According to GLLB-SC, NbTa3N4O4 in No. 8 (-1% (100) biaxial strain) (remark: doubtful) has a hole effective mass (harmonic mean over directions) of 1.353 m0. According to DFT-PBE, FeCoB2 in P21/m (+3% uniaxial strain along [100], other dimensions held) has a mean nearest-neighbour (NN) spacing of 1.972 angstrom, a distance from boron to the closest atom in its first coordination shell of 1.812 angstrom and a maximum distance from B to its first-shell neighbors of 1.820 angstrom. At the DFT-r2SCAN level, cubic perovskite BaMoO3 in Pm-3m (at 2 GPa) shows a volume per atom of 13.1 A^3/atom. At the r²SCAN+rVV10 level, 1T-SnSe2 in No. 164 (+3% (0001) biaxial strain) shows a volume per atom of 27.1 A^3/atom. Experimentally, unstrained SnSe2 (P-3m1) has a volume of 25.64 Å³/atom (diffraction). At the DFT-PBE level, A15 Nb3Ge shows a D(E) averaged from about 0.2 eV below to about 0.2 eV above EF of 1.375 states/eV per atom. According to DFT-r2SCAN, HgCdTe2 in No. 26 (+2.4% [100] uniaxial strain) has a strain-induced change in total energy of 2.226 meV per atom and a longitudinal stress in uniaxial tension (+) or compression (−) of 0.868 GPa. According to MACE-MPA-0 (machine-learned potential), Ga2BP3 in No. 44 has a volume per atom of 17.5 A^3/atom. According to PBE+D3(BJ), Ta2GaBiSe8 in No. 3 (fixed BiInTa2Se8 cell) has a mean nearest-neighbour (NN) spacing of 2.550 angstrom and a mean Ga-site bond distance (CN = 6) of 2.735 angstrom. At the PW91 level, Sr2RuNbO6 in P4/mmm shows a magnetic moment of 0.12 μB/atom. According to DFT-PBE, AuAg2In in Fm-3m (at 3 GPa) has a lattice constant a of 6.658 angstrom, a D_calc of 11.87 g/cc, a mean nearest-neighbour (NN) spacing of 2.883 angstrom, a distance from silver to the closest atom in its first coordination shell of 2.883 angstrom, a maximum distance from Ag to its first-shell neighbors of 2.883 angstrom and a volumetric change of -3.047 %. According to DFT-PBEsol, SnZnPAs in No. 24 (-1.5% [001] uniaxial strain) has a maximum distance from As to its first-shell neighbors of 2.596 angstrom and a mean strain normal to the load axis of 0.518 %. At the HSE06@PBE level, LiBGeO4 in No. 82 (-2.4% (001) biaxial strain) shows a calculated direct band gap of 7.051 eV. According to DFT (LDA), K3Sb in No. 194 (+2% (0001) biaxial strain) has a strain-induced change in total energy of 3.678 meV per atom and a mean in-plane normal stress in the tension-positive convention of 0.709 GPa. At the MACE-MPA-0 (machine-learned potential) level, AlCrNbC in No. 186 shows a volume per atom of 13.0 A^3/atom. At the DFT-PBE level, TiSrLiH6 in No. 216 shows a volume per atom of 12.5 A^3/atom. At the GFN1-xTB (tight binding) level, 4H-Cu in No. 194 shows a bulk modulus K of 73 GPa. Experiment gives Cu (Fm-3m) a bulk modulus of 137.8 GPa. According to DFT-HSE06, ScN in F-43m (on the lattice of GaN) has a calculated direct band gap of 3.597 eV. In experiments on unstrained ScN (rock-salt, Fm-3m), the smallest direct gap is 2.1 eV. At the PET-OMat-S (machine-learned potential) level, MnVB in No. 69 (remark: without LO-TO splitting) shows a top zone-centre optical mode of 669 cm^-1. According to DFT-r2SCAN, Y6ScInN8 in C2/m (+3% uniaxial strain along [100]) has a CBM effective mass of 0.29 m0. According to PW91, BaSrTi2O6 in Pm (remark: doubtful: it includes the strain energy of another functional's geometry) has a ΔEf of -3.15 eV/atom. According to DFT-PBE, gamma-Si3N4 in No. 227 (remark: without LO-TO splitting) has a top zone-centre optical mode of 936 cm^-1. In experiments on Si3N4 (beta, P63/m), the highest zone-centre phonon is 1045 cm⁻¹ (ceramic, 300 K, micro-Raman). According to GW (G₀W₀@PBE), BN in No. 187 has a calculated band gap of 5.95 eV. As measured, it has an optical gap of 6.04 eV (deep-UV cryogenic micro-photoluminescence of the exciton). According to PET-OMAD-S (machine-learned potential), Au2Na2TeSe in No. 38 (remark: doubtful; without LO-TO splitting) has a top zone-centre optical mode of 172 cm^-1. According to MACE-MPA-0 (machine-learned potential), K3ClI2 in No. 164 (-1.2% (11-20) biaxial strain) has a strain-induced change in total energy of 0.841 meV per atom and a mean in-plane normal stress in the tension-positive convention of -0.276 GPa. At the DFT-r2SCAN level, B2 GaNi in No. 221 (fixed NiAl cell) shows a mean nearest-neighbour (NN) spacing of 2.478 angstrom and a mean Ga-site bond distance (CN = 8) of 2.478 angstrom. According to PET-OMAD-S (machine-learned potential), Sn2Pb5S5Se2 in No. 160 (+3% (10-10) biaxial strain) has a volume per atom of 26.5 A^3/atom. At the PBE+U level, MnV2As2O10 in Fdd2 shows a magnetic moment of 0.47 μB/atom. At the MACE-MPA-0 (machine-learned potential) level, tetragonal TiCaO3 shows a volume per atom of 11.5 A^3/atom. When TiCaO3 (I4/mcm) is measured, the volume is 11.76 Å³/atom (298 K, diffraction). At the DFT-PBE level, NiWSi4 in No. 12 shows a volume per atom of 14.4 A^3/atom. At the SevenNet-l3i5 (machine-learned potential) level, Cd3BN3 in No. 123 (-1% [100] uniaxial strain) shows a strain-induced change in total energy of 0.488 meV per atom and a longitudinal stress in uniaxial tension (+) or compression (−) of -1.102 GPa. According to DFT-r2SCAN, AlW2N in No. 194 has a calculated band gap of 0.00 eV. According to DFT-PBEsol, NbZrN2 in No. 59 has a calculated band gap of 0.00 eV.